DFT results

NbMoS$_{2}$Se$_{2}$ (P$\bar{6}$m2, no. 187) was studied in rVV10, where its average volume per atom equals 20.6 Å³/atom.
Within r²SCAN, Ca3AsFBr2 (P4/mmm) is found to have an average volume per atom of 27.4 Å³/atom.
Co4FeRu3 (Im-3m) was studied in SevenNet-l3i5 (machine-learned potential), where its average volume per atom equals 11.9 Å³/atom.
Measurements on Co2Ti (Fd-3m) find a volume of 12.55 Å³/atom (diffraction). C15 Co$_{2}$Ti was studied in HSE, where its average volume per atom equals 11.7 Å³/atom.
Within HSE, Ti3Ir2NiGa2Al (Amm2) is found to have an average volume per atom of 14.5 Å³/atom.
In experiments on SnO2 (P42/mnm), the volume is 11.97 Å³/atom (diffraction). Within MS-PBEl, fluorite-type tin(IV) oxide (Fm$\bar{3}$m, no. 225) is found to have an average volume per atom of 11.1 Å³/atom.
MgGeS$_{3}$ (R$\bar{3}$, no. 148) was studied in r²SCAN, where its average volume per atom equals 19.0 Å³/atom.
AlKTe$_{2}$ (I4/mcm, no. 140) was studied in HISS, where its average volume per atom equals 32.6 Å³/atom.
Within GGA-PBEsol, AlCoNbLi (F$\bar{4}$3m, no. 216) is found to have an average volume per atom of 12.8 Å³/atom.
Experimentally, unstrained SrSnO3 (Pnma) has a volume of 13.07 Å³/atom (diffraction). strontium tin oxide (Cmcm, no. 63) (under uniaxial strain of +1.6% in the [100] direction) was studied in rigid-ion Morse (force field), where its average volume per atom equals 13.5 Å³/atom.
Be2SSe (P-4m2) (-1.6% uniaxial strain along [110]) was studied in r²SCAN, where its average volume per atom equals 15.7 Å³/atom.
PtCuAgSb (F-43m) was studied in HSE, where its average volume per atom equals 17.0 Å³/atom.